Calculated properties

With DFT-HSE06, we obtain for the Sc-Au-Tl-Cd compound Sc₄Au₂TlCd (P4/mmm) (2:2 superlattice) a density of states within about 0.4 eV of the Fermi level of 0.501 states/eV per atom.

With PET-OMat-S+D3(BJ) (machine-learned potential), we obtain for ordered Si₀.₅Ge₀.₅O₂ (P2₁) (4:4 superlattice) a volume of 14 Å³ per atom.

Calculations on Hf2Ti2In (Pmmm) (1 + 1 superlattice) with DFT-r2SCAN yield a mean distance from Hf to its 12 nearest neighbours of 3.060 Å.

With DFT-r2SCAN, we obtain for the Hf-Zr-Ru-Ir compound Hf₃Zr₃Ru₄Ir₂ (Pmma) (2:2 superlattice) a formation energy of -0.8 eV per atom.

With DFT-PBEsol, we obtain for tungsten hemiboride (Pbcn) a volume of 13 Å³ per atom. When W2B (I4/mcm) is measured, the volume is 12.26 Å³/atom (diffraction).

Calculations on CuInSeS (I212121) (1 + 1 superlattice) with DFT-HSE06 yield a calculated band gap of 1.0 eV. In experiments on CuInSeS (alloy, I-42d), the band gap is 1.2 eV.

With DFT-r2SCAN, we obtain for NbPtSi (niobium platinum silicide) (Pnma) a volume of 15 Å³ per atom. In experiments on it, the volume is 15.00 Å³/atom (diffraction).

Calculations on the Fe-Co-Pt compound Fe₃CoPt₂ (P2/m) with DFT-PBEsol yield a density of 13.55 g/cm³, a mean distance to the nearest neighbour of 2.472 Å, a lattice constant a of 4.395 Å, a lattice constant b of 2.707 Å, a lattice constant c of 6.397 Å and a β of the conventional cell of 96.83 °.

With MACE-MPA-0 (machine-learned potential), we obtain for Ni3Pd3Sn2 (P21/m) (2 + 2 superlattice) a volume of 15 Å³ per atom.

With DFT-PBEsol, we obtain for TaVSi₄ (tantalum vanadium silicide) (P4/nmm) (2:2 superlattice) a formation energy of -0.5 eV per atom.

Calculations on an isolated sheet of ordered AgBr₀.₅I₀.₅ (2L, θ = 0°, I-over-hollow registry) with HSE06@PBE yield a calculated band gap of 2.3 eV.

Calculations on monoclinic fergusonite lutetium orthoniobate with DFT-r2SCAN yield a hole mass (harmonic mean over directions) of 1.814 m_e.

With DFT-r2SCAN, we obtain for La2Co2Si3Ge3 (Pmm2) (1 + 1 superlattice) a formation energy of -0.6 eV per atom.

With LDA+SOC, we obtain for MnB2 (P6/mmm) (remark: not the ground state) a magnetic moment of 0.5 μB per atom. In experiments on it, the saturation moment per atom is 0.0833 μB (AlB2 type, bulk magnetic measurements).

Calculations on Sc₂C₃N₆ (C2/m) with DFT-PBEsol yield a formation energy of -0.8 eV per atom.

With DFT-r2SCAN, we obtain for YLuBi2O8 (C2) (1 + 1 superlattice) a volume of 13 Å³ per atom.